Computed values

Ba2BO3Br (space group P321) by optB88-vdW -> calculated band gap 2.7 eV
tetragonal Zr2MoPd (space group P4/mmm, #123) by r²SCAN -> density 8.623 g/cm³, mean distance to the nearest neighbour 2.870 Å, lattice constant a 3.351 Å, lattice constant c 6.598 Å, mean distance from the Zr site to its 14 nearest neighbours 3.079 Å
CuInAl3GaO8 (space group R3m), -1% biaxial strain in the (0001) plane by HSE -> lowest optical phonon at the zone centre (negative if imaginary) 110.8 cm⁻¹
InLaCuGa2 (space group I-4m2) by GGA-PBEsol -> lowest optical phonon at the zone centre (negative if imaginary) 55.88 cm⁻¹, resistivity from phonons at 300 K (in the basal plane) 18.20 μΩ cm, resistivity from phonons at 300 K (along c) 24.37 μΩ cm, electron-phonon coupling constant λ 0.311, electrons' mean free path at 300 K 11.27 nm
monoclinic SrAu2Sn2 (space group P2_1/m, #11) by GGA-PBEsol -> formation energy -0.6 eV/atom
cubic Rh3Ru (space group Pm-3m, #221) by GGA-PBEsol -> volume 13 Å³/atom
Cr7Ir (space group I4/mmm) by r²SCAN (remark: doubtful; without LO-TO splitting) -> highest zone-center phonon frequency 301 cm-1
Li2PbGeS3Se (space group Cm), -1% biaxial strain in the (010) plane by r²SCAN (remark: without LO-TO splitting) -> highest zone-center phonon frequency 390 cm-1
tetragonal RhIrCu6 (space group P4/mmm, #123) by GAM (remark: doubtful) -> density of states within about 0.2 eV of the Fermi level 0.829 states/eV per atom
Sr2CuI6 (space group C2/m) by PBEsol+DMFT -> calculated band gap 0.0 eV
NbZrCGe (space group P-6m2) by TM -> formation energy -0.8 eV/atom
rhombohedral SnHg2ZnTe4 (space group R3m, #160) by GGA-PBEsol -> volume 35 Å³/atom
orthorhombic Na2POF5 (space group Imm2, #44) by SevenNet-0 (machine-learned potential) -> volume 15 Å³/atom
trigonal Y3Zn2Ga (space group P-3m1, #164) by BEEF-vdW -> calculated band gap 0.0 eV
orthorhombic BaSrZnF6 (space group Imm2, #44) by GLLB-SC -> calculated smallest direct gap 8.871 eV
CsRbSeF6 (space group P3m1) by PET-MAD-S 1.6 (machine-learned potential) -> shear modulus (Hill average) 11.04 GPa, Young's modulus (Hill average) 29.10 GPa, Poisson's ratio (Hill average) 0.318, longitudinal speed of sound in a polycrystal 3.097 km/s, transverse speed of sound in a polycrystal 1.599 km/s, elastic Debye temperature 205.0 K
cubic LaScAl2 (space group Fm-3m, #225) by vdW-DF3-opt1 -> density of states within about 0.2 eV of the Fermi level 0.431 states/eV per atom, mean Fermi velocity 4.283 10⁵ m/s
trigonal Mg2STe (space group P3m1, #156) by r²SCAN -> volume 28 Å³/atom
rhombohedral Mg2HgI4 (space group R-3m, #166) by DFT-LDA -> mean electron effective mass 0.38 m_e
scheelite SrWO4 (space group I41/a), +0.8% uniaxial strain along [110] by GGA-PBEsol (remark: without LO-TO splitting) -> highest zone-center phonon frequency 914 cm-1; vs expt.: unstrained SrWO4 (I41/a): highest zone-centre phonon 921 cm⁻¹ (room-temperature Raman scattering)
tetragonal MgAl2Se4 (space group P-42m, #111) by r²SCAN+D3(BJ) -> lattice constant a 5.432 Å, lattice constant c 5.866 Å, density 3.781 g/cm³, mean distance to the nearest neighbour 2.423 Å, shortest distance from Al to another atom 2.402 Å
ScHfPtZn (space group P4mm) by GGA-PBEsol -> lowest optical phonon at the zone centre (negative if imaginary) 97.34 cm⁻¹, resistivity from phonons at 300 K (in the basal plane) 40.74 μΩ cm, resistivity from phonons at 300 K (along c) 64.45 μΩ cm, electron-phonon coupling constant λ 0.535, electrons' mean free path at 300 K 3.903 nm
hexagonal V3MoN4 (space group P-6m2, #187) by HSE (remark: without LO-TO splitting) -> highest zone-center phonon frequency 706 cm-1
rhombohedral H3OI (space group R3m, #160), on the lattice of H3OBr by HSE06+D3 -> calculated band gap 5.3 eV
tetragonal ScAlN2 (space group P4/nmm, #129) by RPA@r²SCAN -> formation energy -1.7 eV/atom
tetragonal Cs2TeCl4IBr (space group I4mm, #107) by r²SCAN -> volume 36 Å³/atom
cubic Ni5Al3 (space group Im-3m, #229) by GGA-PBEsol -> formation energy -0.5 eV/atom
rhombohedral InAlO3 (space group R3c, #161) by GGA-PBEsol -> lowest optical phonon at the zone centre (negative if imaginary) 144.2 cm⁻¹, mean electronic relative permittivity 4.260, mean lattice thermal conductivity at 300 K 11.77 W/(m K), lattice thermal conductivity across the c axis at 300 K 11.59 W/(m K), lattice thermal conductivity along the c axis at 300 K 12.13 W/(m K), mean lattice thermal conductivity at 300 K with a single isotope of each element 11.78 W/(m K)
monoclinic CsRbTl2Hg2S4 (space group P2, #3), +1% biaxial strain in the (001) plane, other dimensions held by mTASK -> calculated smallest direct gap 3.497 eV
rhombohedral zinc germanium arsenide (space group R3m, #160) by GGA-PBEsol -> volume 23 Å³/atom; vs expt.: ZnGeAs2 (I-42d): volume 22.40 Å³/atom (diffraction)
orthorhombic bismuth phosphate (space group Cmcm, #63), at 2 GPa by HSE06+BSE -> binding energy of the lowest direct exciton 0.535 eV, energy of the lowest bright exciton 4.966 eV, refractive index at 589 nm with excitons 2.146
Ni5Sn (space group Cmmm) by rev-vdW-DF2 -> volume 12 Å³/atom